Simulation summary

Mg2In in Cmcm by r²SCAN => volume 22.8 Å³ per atom
spinel MgIn$_{2}$O$_{4}$ in Fd$\bar{3}$m by r²SCAN => volume 12.8 Å³ per atom
PdCuZn2 in P4/mmm by r²SCAN => volume 13.3 Å³ per atom
LiIO$_{3}$ in R$\bar{3}$ by HSE06+D3 => volume 13.5 Å³ per atom [experiment: LiIO3 (P42/n): volume = 14.49 Å³/atom (diffraction)]
elpasolite Cs2NaScBr6 in Fm-3m by r2SCAN+rVV10 => volume 33.1 Å³ per atom
Ca2IrGaC6 in P-6m2 by r²SCAN => volume 13.7 Å³ per atom
Zr$_{2}$PbC MAX phase by r²SCAN => volume 18.7 Å³ per atom
RbOH in Pnma by r²SCAN => volume 15.7 Å³ per atom
nickel platinum silicide NiPtSi in P$\bar{6}$2m by r²SCAN => volume 12.6 Å³ per atom
copper niobium chloride CuNbCl$_{6}$ in Cm by r2SCAN+rVV10 => volume 23.8 Å³ per atom
BaIr2P2 in I4/mmm by r2SCAN+rVV10 => volume 19.7 Å³ per atom [experiment: volume = 19.58 Å³/atom (diffraction)]
nickel silver antimonide NiAgSb$_{2}$ in P$\bar{3}$m1 by r²SCAN => volume 20.6 Å³ per atom
cesium thallium fluoride CsTlF$_{2}$ in P2$_{1}$/m by r2SCAN+rVV10 => volume 23.5 Å³ per atom
rubidium vanadium oxide Rb$_{3}$VO$_{4}$ in Pmmn by r²SCAN => volume 20.2 Å³ per atom
zirconium aluminum silicide Zr$_{3}$Al$_{3}$Si$_{4}$ in Cmmm by r²SCAN => volume 16.8 Å³ per atom
lithium barium phosphide Li$_{2}$Ba$_{2}$P in P6$_{3}$/mmc by r²SCAN => volume 37.5 Å³ per atom